DFT results

At the HSEsol level, rock-salt CrN [Fm-3m] shows a V/N of 8.7 Å³ per atom. When CrN (Fm-3m) is measured, the volume is 8.92 Å³/atom (diffraction).

At the HSEsol level, green phase Gd211 (remark: of the electrons alone, at long wavelengths) shows a RI of 2.10 and a birefringence magnitude of 0.0633.

At the HSEsol level, zircon (ZrSiO4) shows an elastic modulus C33 of 510 GPa, an elastic modulus C44 of 114 GPa and an elastic modulus C66 of 49.3 GPa. Experimentally, ZrSiO4 (I41/amd) has a C33 of 490 GPa (ultrasonic pulse superposition and phase comparison), a C44 of 113.3 GPa (zircon) and a C66 of 48.5 GPa (zircon, single crystal, nonmetamict).

According to r2SCAN+rVV10, MgTe2O5 [Pbcn] has a V/N of 14.3 Å³ per atom. Experimentally, it has a volume of 14.44 Å³/atom (295 K, diffraction).

According to PBE+D3, iron phosphorus trisulfide (FePS3) [C2/m] (remark: D3 may have made this false; in its own antiferromagnetic order) has a net magnetic moment μ of 0.00 μB/atom.

According to PBE, A15 Nb3Pb has a V/N of 19.4 Å³ per atom. Experimentally, it has a volume of 18.96 Å³/atom (diffraction).

According to BEEF-vdW, Nowotny chimney-ladder Mn15Si26 has a net magnetic moment μ of 0.02 μB/atom.

At the r2SCAN+D3 level, chromous chloride (CrCl2) [Pnnm] (remark: D3 may have made this false) shows a spin moment per Cr atom of 3.39 μ_B. Experiment gives it an ordered moment of 3.86 μB (distorted rutile, for Cr).

At the r2SCAN+D4 level, KSi2P3 [C2/c] shows a V/N of 22.3 Å³ per atom. Experiment gives it a volume of 22.44 Å³/atom (296 K, diffraction).

According to revPBE+D3, double perovskite barium magnesium tungstate [Fm-3m] has a V/N of 13.4 Å³ per atom. Measurements on Ba2MgWO6 (Fm-3m) find a volume of 13.32 Å³/atom (diffraction).

At the optB86b-vdW level, Pd2ZrGa [Fm-3m] shows a V/N of 16.5 Å³ per atom.

At the r2SCAN level, h-yttrium indium oxide shows an E_form of -2.86 eV per atom.

According to OFR2, fct iron platinum (remark: in its own antiferromagnetic order) has a net magnetic moment μ of 0.00 μB/atom. When it is measured, the net moment is 1.7 μB/atom.

According to revPBE, BaSn2S5 [Pccn] has a V/N of 28.1 Å³ per atom. As measured, it has a volume of 25.21 Å³/atom (293 K, diffraction).

According to LAK, H-form phosphorus(V) oxide has a V/N of 13.6 Å³ per atom. Experiment gives P4O10 (R3c) a volume of 14.48 Å³/atom (diffraction).

According to r2SCAN+D4, GdPd [Cmcm] has an a of 3.764 Å, a b of 10.634 Å and a unit-cell parameter c of 4.526 Å. As measured, it has a = 3.736, b = 10.55, c = 4.548 Å (diffraction, on the paper's own axes).